Benchmark for matlockite-type CaFBr

### Lattice constant c
| source | value | notes |
|---|---|---|
| PBEsol | 8.062 Å | calculated |
| measured | 8.051 Å | PbFCl type |
| measured | 8.05 Å | - |

### Lattice constant a
| source | value | notes |
|---|---|---|
| PBEsol | 3.828 Å | calculated |
| measured | 3.883 Å | PbFCl type |